Calculated properties

- Zr$_3$NbCo$_2$ (Fmm2): GGA-PBE energy of formation -0.23 eV per atom
- Sr$_2$InNbO$_6$ (P2$_1$/c): r²SCAN calculated band gap 4.22 eV
- cobaltous chromate (CoCrO$_4$) (Cmcm): r2SCAN+rVV10 net moment 0.00 μB per atom
- CaLaSbBr2 (P21/m): GGA-PBE energy of formation -1.67 eV per atom
- NiCrO4 (Cmcm): r2SCAN+rVV10 net moment 0.00 μB per atom
- BaSr$_2$Bi$_2$ (P$\bar{3}$m1): r²SCAN density 5.41 g/cm³, energy above competing phases -16 meV/atom
- CaNiSb (Pnma): GGA-PBE energy of formation -0.67 eV per atom
- Rb$_3$FeO$_2$ (P4$_2$/mnm): r²SCAN energy of formation -1.19 eV per atom
- Zn3MnO4 (Pmn21): r2SCAN+U density 5.35 g/cm³, energy above competing phases 12 meV/atom
- Au$_2$BrCl (I4$_1$md): HSE calculated least direct gap 2.28 eV
- VZn$_3$ (Pm$\bar{3}$m): GGA-PBE energy of formation -0.05 eV per atom
- PdRhTe (Pnma): r²SCAN volume 18.2 Å³ per atom
- c-boron nitride: GGA-PBE energy of formation -1.17 eV per atom [measured: formation enthalpy = -266.8 kJ/mol (cubic (c-BN), 298 K, fluorine combustion calorimetry)]
- La$_5$Pb$_3$I (P6$_3$/mcm): r²SCAN volume 33.7 Å³ per atom [measured: volume = 31.68 Å³/atom (293 K, diffraction)]
- PbCl$_2$·2H$_2$O (P1), NM calculation: r2SCAN+rVV10 density 3.94 g/cm³, cohesive energy 3.50 eV/atom
- Lu$_2$GeWO$_8$ (I$\bar{4}$): HSE calculated band gap 4.66 eV